Calculated properties

SrHOI (space group P63mc, #186)
functional: DFT-LDA
volume: 21.0 Å³ per atom

ZrNiAuAl (space group P-6m2, #187)
functional: r2SCAN meta-GGA
volume: 16.4 Å³ per atom

MgCd3Te4 (space group Amm2, #38)
functional: vdW-DF2
volume: 38.5 Å³ per atom

Mg5Y (space group P4/mmm, #123)
functional: r2SCAN meta-GGA
volume: 24.1 Å³ per atom

NaAuO2 (space group C2/m, #12)
functional: r2SCAN meta-GGA
volume: 13.3 Å³ per atom

TiIrRhCd (space group F-43m)
functional: HSE12
volume: 15.2 Å³ per atom

In2Ga2N3Sb (space group Amm2)
functional: DFT (PBEsol)
volume: 17.2 Å³ per atom

Cd2Hg3Zn3S8 (space group P3m1, #156)
functional: r2SCAN+rVV10
volume: 23.0 Å³ per atom

B5P2AsBi2 (space group C2, #5), under an applied pressure of 10 GPa
functional: DFT (PBEsol)
volume: 13.9 Å³ per atom

plattnerite (PbO2)
functional: PET-OMat-S (machine-learned potential)
volume: 14.8 Å³ per atom
observed: volume 13.88 Å³/atom (diffraction)

In2Te (space group C2/m, #12), (001)-plane biaxial strain: -3%
functional: r2SCAN meta-GGA
volume: 30.2 Å³ per atom

Fr2Na3I2Br3 (space group C2/m)
functional: HSE06 hybrid DFT
volume: 40.3 Å³ per atom

K3AuC4N4 (space group R3c)
functional: vdW-DF-cx
volume: 19.4 Å³ per atom

TiPt6Si4 (space group P-6m2, #187)
functional: r2SCAN meta-GGA
volume: 15.0 Å³ per atom

LaAg (space group Cmcm)
functional: r2SCAN meta-GGA
volume: 28.7 Å³ per atom
observed: LaAg (Pm-3m): volume 26.58 Å³/atom (diffraction)

HfVSe2Te2 (space group P-3m1, #164)
functional: r2SCAN+D3(BJ)
volume: 24.9 Å³ per atom

Hf3ZrGa2C2 (space group P3m1, #156)
functional: DFT (PBEsol)
volume: 16.1 Å³ per atom

Y3Cu (space group P4/mmm, #123)
functional: PET-OMat-S (machine-learned potential)
volume: 26.8 Å³ per atom

YMnNiGe2 (space group F222, #22)
functional: PET-OMat-S (machine-learned potential)
volume: 16.8 Å³ per atom

Mg2CdZnTe4 (space group Pmm2, #25)
functional: r2SCAN+D3(BJ)-ATM
volume: 32.3 Å³ per atom

ZnTiF6 (space group Fm-3m, #225), (001)-plane biaxial strain: +1.5%
functional: r2SCAN meta-GGA
volume: 14.9 Å³ per atom

CaMn2P2 (space group P-3m1, #164), ε_[0001] = +0.75%, uniaxial
functional: DFT (PBEsol)
volume: 16.2 Å³ per atom

AlGa3N4 (space group I-42m, #121)
functional: GFN1-xTB (tight binding)
volume: 12.8 Å³ per atom

SrLa2SnO6 (space group R-3, #148)
functional: r2SCAN+SOC
volume: 15.6 Å³ per atom

CoAl7 (space group Fm-3m, #225)
functional: r2SCAN meta-GGA
volume: 14.6 Å³ per atom

MnAl (space group Pm-3m, #221)
functional: SCAN+rVV10
volume: 13.7 Å³ per atom

La2Ni2O3N (space group Fmmm, #69)
functional: r2SCAN+rVV10
volume: 13.0 Å³ per atom

RuPd5 (space group P-62m)
functional: DFT (PBEsol)
volume: 14.4 Å³ per atom

Sc2CuAgSn2S6 (space group Cm, #8)
functional: r2SCAN+rVV10
volume: 21.1 Å³ per atom

RbNa2P (space group R-3m, #166)
functional: HSE06 hybrid DFT
volume: 29.7 Å³ per atom

NbCdBr4 (space group C2/m, #12)
functional: DFT-LDA
volume: 25.3 Å³ per atom

Sr2WO5 (space group C2/c, #15), (001)-plane biaxial strain: +2.4%
functional: GAM
volume: 16.0 Å³ per atom